## Ga-I, uniaxially strained by +0.8% along [010]
DFT (PBEsol) results
atomic volume: 19.5 A^3/atom
experiment: unstrained Ga (Cmce): volume = 19.59 Å³/atom (diffraction)

## Hf$_3$N$_2$O$_3$ in Cmcm
rev-vdW-DF2 results
hole effective mass (harmonic mean over directions): 1.007 m_e

## cristobalite-type BAsO4 in I-4
PET-OMat-S (machine-learned potential) results
atomic volume: 12.0 A^3/atom
experiment: volume = 11.26 Å³/atom (diffraction)

## ordered Ga$_{0.5}$Al$_{0.5}$N in P3m1, +0.75% (11$\bar{2}$0) biaxial strain
DFT (r2SCAN) results
m$_e$*: 0.24 m_e

## ordered AlP$_{0.25}$Sb$_{0.75}$ in P$\bar{4}$m2, [001]–[110] shear strain: +1.5%
PET-MAD-S 1.6 (machine-learned potential) results
min. optical phonon freq. at Γ (imag. as negative): 61.69 cm⁻¹

## MnIn2O4 in Fd-3m, -0.75% biaxial strain in the (001) plane
hybrid DFT (HSE06) results
magnetic moment: 0.00 μ_B/atom

## SnTiS$_4$, 2D sheet
PET-OMat-S (machine-learned potential) results
ΔE$_f$: -0.77 eV/atom

## SnMn$_3$C in Pm$\bar{3}$m
DFT (PBE) results
average DOS within approximately ±0.2 eV of the Fermi level: 0.789 states/eV per atom
spin polarization around the Fermi energy: -36.45 %
highest spin moment of any atom: 1.095 μ_B
experiment: ordered moment = 2.4 μB (cubic antiperovskite, powder, for Mn, neutron diffraction)